Computed values

Within HSE06, the (110) surface of Fr2NbBr6 (Fm-3m) (11.4 Å film) is found to have a calculated band gap of 0.00 eV. Within HSE06, AlCuIrHf(110) (#216) (4.4 Å film) is found to have a calculated band gap of 0.00 eV. Within HSE06, CrTa4(100) (#87) (3.6 Å film) is found to have a calculated band gap of 0.00 eV. ZrGeO4 (P21/c) was studied in HSE06, where its calculated band gap equals 4.32 eV. VScO4 (#63) was studied in PBEsol, where its calculated band gap equals 2.98 eV. Measurements on VScO4 (I41/amd) find an optical gap of 3.49 eV (77 K, lowest band of the luminescence excitation spectrum). Within HSE06, Al2GaCuIr2Ti3(010) (#38) (6.2 Å film) is found to have a calculated band gap of 0.00 eV. Within PBEsol, In3Cu2RhMg3(10-10) (#189) (19.7 Å film) is found to have a calculated band gap of 0.00 eV. A (100)-oriented slab of Mo4Zr (about 7 Å thick ({210} on the underlying cubic axes), with Cr for the outermost Mo) was studied in HSE06, where its calculated band gap equals 0.00 eV. GeTe (#69) was studied in revTPSS, where its calculated band gap equals 0.00 eV. As measured, GeTe (amorphous) has an optical gap of 0.7 eV (298 K, Tauc extrapolation, optical absorption). Within HSE06, InRh2Ta2(001) (#139) (8.4 Å film) is found to have a calculated band gap of 0.00 eV. NbI3Br (C2/m) was studied in HSE06+D3, where its calculated band gap equals 0.82 eV. Within HSE06, SnCs2BrCl3I2 (#42) is found to have a calculated band gap of 2.35 eV. Within GW (G₀W₀@r²SCAN), Al3InP3As(010) (#8) (6.0 Å film) is found to have a calculated band gap of 1.79 eV. A nanosheet of SnMn2S6 (#12) (2 layers) was studied in HISS, where its calculated band gap equals 0.88 eV. NiPd5 (#155) was studied in PBEsol+DMFT, where its calculated band gap equals 0.00 eV. Within HSE06, a (001)-oriented slab of Ga2AuBa (about 14 Å thick (on the ordered crystal's own axes)) is found to have a calculated band gap of 0.00 eV.